How well do first-principles methods describe Ni2C6P2O9 (P-43m)?

### Volume
| source | value | notes |
|---|---|---|
| lab | 18.00 Å³/atom | diffraction |
| r2SCAN+rVV10 | 17.8 Å³/atom | calculated |